DFT results

With PBEsol, we obtain for the (100) surface of Al3As2Sb [Imm2] (4.1 Å thick film) a VBM depth below vacuum of 5.5 eV. With PBE, we obtain for the (11-20) surface of ScAgS2 [R3m] (7.5 Å thick film) a VBM depth below vacuum of 5.8 eV. Calculations on a sheet of CdBr2 with HSE06 yield a VBM depth below vacuum of 8.1 eV. Calculations on a free-standing 2D crystal of ordered W0.5Mo0.5S2 [C2/m] (2-layer stack) with HSE06 yield a VBM depth below vacuum of 5.8 eV. Calculations on the (001) surface of rock-salt SnTe [Fm-3m] (6.3 Å film) with LDA yield a VBM depth below vacuum of 4.2 eV. Calculations on the (11-20) surface of InBP2 [R3m] (5.4 Å film) with optB86b-vdW yield a VBM depth below vacuum of 4.4 eV. With r2SCAN, we obtain for the (11-20) surface of HgCdSSe [R3m] (8.5 Å thick film) a VBM depth below vacuum of 5.9 eV. Calculations on the (11-20) surface of Mg2AsI [R3m] (4.4 Å thick film) with PBE yield a VBM depth below vacuum of 5.2 eV. With r2SCAN+D4, we obtain for a sheet of Sb2Se3 [Pnma] (1 layer) a VBM depth below vacuum of 5.3 eV. When Sb2Se3 (orthorhombic, Pbnm setting, Pnma) is measured, the ionisation energy is 5.13 eV ((100) face, XPS valence band edge and secondary electron cut-off). Calculations on the (110) surface of TiCoBi [F-43m] (6.3 Å film) with LDA yield a VBM depth below vacuum of 4.4 eV. With SCAN, we obtain for the (010) surface of ordered GaAs0.6Sb0.4 [Cm] (4.2 Å thick film) a VBM depth below vacuum of 5.2 eV. Calculations on a sheet of InGaS2 [P63mc] (2 layers) with LDA (remark: doubtful) yield a VBM depth below vacuum of 5.7 eV. Calculations on the (10-10) surface of wurtzite cadmium selenide (7.6 Å thick film) with WC yield a VBM depth below vacuum of 5.8 eV. Experiment gives CdSe (P63mc) an ionisation energy of 6.6 eV (photoemission threshold). With HSEsol, we obtain for a sheet of PbSeO3 a VBM depth below vacuum of 6.7 eV. With PBE+D3(BJ), we obtain for a free-standing 2D crystal of Sb2SeTe2 [R3m] (1-layer) (remark: doubtful) a VBM depth below vacuum of 5.4 eV. With PBE0, we obtain for the (11-20) surface of Pb5SSe2Te2 [R3m] (4.4 Å thick film) a VBM depth below vacuum of 5.4 eV. With vdW-DF-C09, we obtain for the (100) surface of AlGa2As2Sb [Pmn2_1] (8.2 Å thick film) a VBM depth below vacuum of 4.9 eV. With PBE, we obtain for a free-standing 2D crystal of BN (boron nitride) [P-6m2] (4-layer stack) (remark: doubtful) a VBM depth below vacuum of 5.9 eV. With PBE, we obtain for a sheet of HfSSe [P3m1] (3 layers) (remark: doubtful) a VBM depth below vacuum of 6.0 eV. With PBE, we obtain for the (100) surface of CdHfAs2O8 [I-4m2] (3.4 Å film) a VBM depth below vacuum of 6.9 eV. With HSE06@PBE, we obtain for the (010) surface of Al3Ga2InAs6 [Cm] (12.2 Å thick film) a VBM depth below vacuum of 5.5 eV. Calculations on the (110) surface of chalcopyrite TlCuSe2 (6.2 Å thick film) with LDA yield a VBM depth below vacuum of 5.2 eV. With PBE, we obtain for the (11-20) surface of In2CO [P3m1] (7.4 Å thick film) a VBM depth below vacuum of 4.9 eV. With WC, we obtain for the (110) surface of Si (silicon) (hydrogen-terminated film, 7.7 Å thick) a VBM depth below vacuum of 4.7 eV.